[SG4] H6LaRh (R-3m): Debye temperature derived from elastic moduli = 464.3 K
[PBEsol] HKSn (Ama2), under biaxial strain of -3% in the (001) plane: calculated lowest direct bandgap = 0.213 eV
[PBEsol] B1 lead monotelluride (remark: without LO-TO splitting): ω_max(Γ) = 44 cm-1; vs observed: highest zone-centre phonon 31.69 cm⁻¹ (300 K, zone-centre TO phonon)
[PBEsol] RbS4TlY2 (P-6m2): static dielectric constant ε_0 = 15
[WC] As2Cu2Nb (P-3m1): enthalpy of formation = 0.0 eV atom⁻¹
[PBEsol] SrCaSb2O4Cl2 (Amm2): conduction-band effective mass = 0.69 m_e
[vdW-DF-C09] Li2PRbS2Se2 (Fmm2): cell volume per atom = 23 A^3/atom
[SevenNet-0 (machine-learned potential)] Pb3SnS4 (R-3m), +1.2% biaxial strain in the (0001) plane (remark: without LO-TO splitting): ω_max(Γ) = 229 cm-1
[r2SCAN] cobalt diarsenide (CoAs2) (P21/c): lowest optical phonon frequency at Γ (imaginary shown as negative) = 106.2 cm-1, directionally averaged lattice thermal conductivity κ_L at 300 K = 27.58 W/(m K), Tr(κ_L)/3 at 300 K with zero isotopic mass variance = 27.58 W/(m K); vs observed: thermal conductivity 11.7 W/(m K) (polycrystal, 300 K, total thermal conductivity)
[r2SCAN] Ca2Mn3As2O2 (I-4m2): calculated bandgap = 0.0 eV
[HISS] CdHgSe2 (Cm): CdSe–HgSe mixing energy (P63mc endmembers as reference) = 1.580 meV/atom
[MACE-MPA-0 (machine-learned potential)] Nb2S5 (C2/m) (remark: doubtful: it relaxed to a cell whose proportions differ from the given one's by over 8%): VRH shear modulus G = 10.06 GPa, modulus of elasticity (Hill average) = 26.76 GPa, Poisson's ratio ν_H in the Hill approximation = 0.330, longitudinal sound speed in the polycrystalline material = 3.834 km/s, polycrystalline transverse sound velocity = 1.932 km/s, Debye temperature derived from elastic moduli = 206.5 K
[HSE06] AuCuO4Rb2 (Amm2): lowest optical phonon frequency at Γ (imaginary shown as negative) = 56.52 cm-1
[HSE06] CuGePS (R3m), applied [1-100]–[11-20] shear of +1.12%: E_strain = 0.362 meV/atom, shear stress τ = 0.542 GPa
[PBEsol] Sn3Ge2CPb2 (R3m): compression modulus = 45 GPa
[r2SCAN] Ge3Si (P3m1) (remark: without LO-TO splitting): ω_max(Γ) = 474 cm-1